Simulation summary

GFN1-xTB (tight binding) run on zinc-blende BAs, +3% equibiaxial strain in (001) finished: orientationally averaged effective hole mass (harmonic average) = 0.191 m_0, ΔE vs. the undeformed cell = 22.18 meV per atom, average in-plane stress (σ_xx + σ_yy)/2 (tensile > 0) = 8.629 GPa
PBEsol run on ZrMoN2 [No. 187] finished: elastic modulus C13 = 231.2 GPa, elastic modulus C33 = 437.4 GPa, elastic modulus C44 = 148.4 GPa, polarization-averaged intraband plasma energy = 3.395 eV, intraband plasma energy for polarisation parallel to the basal plane = 3.538 eV, ω_p ∥ c = 3.090 eV
rigid-ion Morse (force field) run on TiSiO4 [No. 119] finished: lowest zone-center optical phonon frequency (negative if imaginary) = 249.5 cm^-1
GFN1-xTB (tight binding) run on SiGe [No. 187], +3.6% equibiaxial strain in (0001) finished: theoretical lowest direct band-gap energy E_dir = 0.533 eV
GW (G₀W₀@PBE) run on ScAl3N4 [No. 156] finished: theoretical bandgap energy = 4.45 eV
PBEsol run on IrCuAl4 [I422] finished: theoretical bandgap energy = 0.00 eV
rSCAN run on beta-cristobalite SiO2 [I-42d], +1% biaxial strain in the (001) plane finished: average electron effective mass = 0.55 m_0; vs lab value: SiO2 (amorphous): electron mass = 0.5 m_e (film, tunnelling effective mass, thermally grown thin oxide, Fowler-Nordheim tunnelling)
PBEsol run on delafossite CuGaO2, uniaxial strain ε = +2.4% along [0001] finished: volume = 11.0 Å³ per atom; vs lab value: unstrained CuGaO2 (R-3m): volume = 11.32 Å³/atom (diffraction)
r2SCAN run on hcp Li [P63/mmc], +3% uniaxial strain along [0001] finished: volume = 21.5 Å³ per atom; vs lab value: unstrained Li (P63/mmc): volume = 21.34 Å³/atom (78 K, diffraction)
r2SCAN run on B2 ScAg [No. 221] finished: K_0 = 89 GPa
PBEsol run on TiHfCN [No. 123] finished: lowest zone-center optical phonon frequency (negative if imaginary) = 225.9 cm^-1, phonon-induced electrical resistivity parallel to the basal plane at room temperature = 14.53 μΩ-cm, phonon-limited resistivity along the c axis at room temperature = 14.92 μΩ-cm, electron-phonon coupling constant λ = 0.481, electron MFP at room temperature = 7.418 nm
PBE run on Ga2BP3 [No. 156] finished: S-wave velocity of the polycrystalline material = 3.974 km s⁻¹, Θ_D (elastic) = 499.8 K
PBEsol run on GaAlP2 [No. 156], -2% equibiaxial strain in (0001) finished: elastic modulus C33 = 196.2 GPa, elastic modulus C44 = 37.32 GPa, ΔE vs. the undeformed cell = 10.25 meV per atom, average in-plane stress (σ_xx + σ_yy)/2 (tensile > 0) = -4.131 GPa, Poisson's ratio (Voigt–Reuss–Hill average) = 0.286, longitudinal sound speed in the polycrystalline material = 6.936 km s⁻¹
PBEsol run on rock-salt YAs [No. 225] finished: near-Fermi-level density of states (DOS, window half-width ≈ 0.4 eV) = 0.123 states/eV per atom, Voigt–Reuss–Hill shear modulus = 54.21 GPa, VRH Young's modulus = 133.5 GPa, elastic modulus C11 = 200.0 GPa, elastic modulus C12 = 24.40 GPa, elastic modulus C44 = 38.84 GPa
PBEsol run on L11 NiCu [R-3m] finished: room-temperature resistivity = 3.2 μΩ-cm
PBEsol run on LaSc3P4 [No. 221] finished: density = 4.029 g/cm^3, nearest-neighbor distance averaged over all atoms = 2.736 Å, cell parameter a = 5.473 Å, mean La–neighbor distance (6 nearest neighbors) = 2.736 Å, mean Sc–neighbor distance (6 nearest neighbors) = 2.736 Å